First-principles data

NbAu<sub>2</sub> [P6/mmm, No. 191] / BLYP / cell volume per atom: 18.6 Å³ per atom; vs measured: volume = 16.89 Å³/atom (diffraction)
beta-yttrium fluoride / r2SCANh / calculated minimum direct band gap: 9.87 eV
OsSe2 [Pa-3] / BEEF-vdW / E<sub>f</sub>: -0.11 eV atom⁻¹; vs measured: formation enthalpy = -120.1 kJ/mol (cubic, 298 K)
strontium hexaboride [Pm-3m, No. 221] / r2SCAN+rVV10 / cohesive energy: 6.21 eV atom⁻¹
zircon-type ZrSiO<sub>4</sub> / DFT-PBE / calculated minimum direct band gap: 4.79 eV
GaV4S8 [F-43m] / DFT-PBEsol / shear modulus of a randomly oriented polycrystal: 51.7 GPa / isotropic Young's modulus: 130 GPa / isotropic Poisson's ratio: 0.258 / elastic tensor component C<sub>11</sub>: 147 GPa / elastic tensor component C<sub>12</sub>: 61.4 GPa / elastic tensor component C<sub>13</sub>: 61.4 GPa
chromium gallium carbide [P6<sub>3</sub>/mmc, No. 194] / optB86b-vdW / E<sub>f</sub>: -0.17 eV atom⁻¹
Sr(NO3)2 [Pa-3] / revTPSS / bulk elastic modulus: 30 GPa; vs measured: bulk modulus = 33.7 GPa (at 293 K)
cesium silver bismuth chloride double perovskite [Fm-3m, No. 225] / PBE0 / bulk elastic modulus: 24 GPa
Sb2O5 [C2/c] / LAK / cell parameter a: 12.803 angstrom / lattice constant b: 4.837 angstrom / length of lattice vector c: 5.489 angstrom / lattice angle β: 103.61 deg; vs measured: a = 12.65, b = 4.78, c = 5.42 Å (powder, X-ray diffraction, on the paper's own axes)
Co3Al2Si3O12 [Ia-3d] / vdW-DF3-opt2 / Co spin moment: 2.54 Bohr magnetons
KBOC [R3m, No. 160] / DFT-HSE06 / cell volume per atom: 13.1 Å³ per atom; vs measured: volume = 12.99 Å³/atom (296 K, diffraction)
L12 PdCu3 [Pm-3m] / r2SCAN-L / cell volume per atom: 12.7 Å³ per atom; vs measured: volume = 12.56 Å³/atom (diffraction)
3C-silicon carbide / r2SCAN+rVV10 / zone-center transverse-optic mode frequency ω<sub>TO</sub>: 801 cm^-1; vs measured: zone-centre TO phonon = 796 cm⁻¹ (cubic)
tin selenohypodiphosphate [P2<sub>1</sub>/c, No. 14], on the r2SCAN+rVV10 structure / CAM-B3LYP / calculated E<sub>gap</sub>: 4.22 eV; vs measured: band gap = 1.73 eV (single crystal)
KCu<sub>4</sub>AsS<sub>4</sub> [P2<sub>1</sub>, No. 4] / r2SCAN0 / E<sub>f</sub>: -0.57 eV atom⁻¹
rhombohedral sulfur / DFT-r2SCAN / v<sub>L</sub>: 2.59 km/s / shear sound velocity: 1.54 km/s / Debye temperature: 165 K; vs measured: S (α, orthorhombic, Fddd): Debye temperature = 527 K (298 K)
uranium tetraboride [P4/mbm, No. 127] / DFT-PBEsol / cell volume per atom: 9.5 Å³ per atom; vs measured: volume = 9.97 Å³/atom (diffraction)
dinickel boride [I4/mcm, No. 140] / DFT-PBEsol / cell volume per atom: 8.5 Å³ per atom; vs measured: volume = 8.82 Å³/atom (diffraction)
alpha-chromia / BEEF-vdW / calculated minimum direct band gap: 1.75 eV; vs measured: Cr2O3 (corundum, R-3c): smallest direct gap = 3.2 eV (film, 300 K, UV-Vis-IR absorption)
chalcopyrite cadmium tin phosphide / PBE+D3 / E<sub>f</sub>: -0.07 eV atom⁻¹; vs measured: formation enthalpy = -89.8 kJ/mol
Heusler Ni<sub>2</sub>ZrAl / DFT-r2SCAN / cell parameter a: 6.089 angstrom; vs measured: a = 6.123 Å (Cu2MnAl type)
A15 trichromium silicide / PBE+D3 / E<sub>f</sub>: -0.41 eV atom⁻¹; vs measured: formation enthalpy = -30 kcal/mol, or -0.325 eV/atom (298 K)
antifluorite magnesium plumbide / DFT-PBEsol / cell volume per atom: 26.6 Å³ per atom; vs measured: volume = 26.38 Å³/atom (293 K, diffraction)